First-principles data

IrSr2 (space group I4/mcm)
functional: DFT-LDA
remark: without LO-TO splitting
highest Γ-point phonon frequency: 146 cm^-1

AgInSe2 (space group Ama2)
functional: MACE-MPA-0 (machine-learned potential)
remark: without LO-TO splitting
highest Γ-point phonon frequency: 216 cm^-1
observed: AgInSe2 (I-42d): highest zone-centre phonon = 219 cm⁻¹ (single crystal, polarised far-infrared reflectivity at room temperature)

Ti4PdCu (space group I422)
functional: EAM (force field)
remark: without LO-TO splitting
highest Γ-point phonon frequency: 303 cm^-1

Ni2Co3Fe3 (space group Fmmm)
functional: SevenNet-l3i5 (machine-learned potential)
remark: without LO-TO splitting
highest Γ-point phonon frequency: 287 cm^-1

ZrLuN2 (space group P4/mmm)
functional: AM05
remark: without LO-TO splitting
highest Γ-point phonon frequency: 511 cm^-1

MgZnSe2 (space group P3m1)
functional: DFT (PBEsol)
remark: without LO-TO splitting
highest Γ-point phonon frequency: 292 cm^-1

C4HClN2S2 (space group P2_1/c), at a pressure of 1 GPa
functional: HSE06+D3(BJ)
remark: without LO-TO splitting
highest Γ-point phonon frequency: 3202 cm^-1

Ir3CuAl4 (space group P2/m)
functional: MACE-MPA-0 (machine-learned potential)
remark: without LO-TO splitting
highest Γ-point phonon frequency: 348 cm^-1

CoRh2Nb (space group Ama2)
functional: r2SCAN meta-GGA
remark: without LO-TO splitting
highest Γ-point phonon frequency: 263 cm^-1

BaSnTi2O6 (space group Cm)
functional: MACE-MPA-0 (machine-learned potential)
remark: without LO-TO splitting
highest Γ-point phonon frequency: 640 cm^-1

Ca2SbPO6 (space group Cmcm)
functional: PET-OMat-S (machine-learned potential)
remark: without LO-TO splitting
highest Γ-point phonon frequency: 1059 cm^-1

NiPd2CoSi4 (space group Pm)
functional: MACE-MPA-0 (machine-learned potential)
remark: without LO-TO splitting
highest Γ-point phonon frequency: 379 cm^-1

Ti3ZnLi2O8 (space group P2_13)
functional: DFT (PBEsol)
remark: without LO-TO splitting
highest Γ-point phonon frequency: 714 cm^-1

Ta2LuYN4O2 (space group Fmm2)
functional: MACE-MPA-0+D3(BJ) (machine-learned potential)
remark: without LO-TO splitting
highest Γ-point phonon frequency: 958 cm^-1

Au2Sb3 (space group P6_3/mmc)
functional: DFT (PBEsol)
remark: without LO-TO splitting
highest Γ-point phonon frequency: 129 cm^-1

InSc2GaN4 (space group P2/m)
functional: DFT (PBEsol)
remark: without LO-TO splitting
highest Γ-point phonon frequency: 648 cm^-1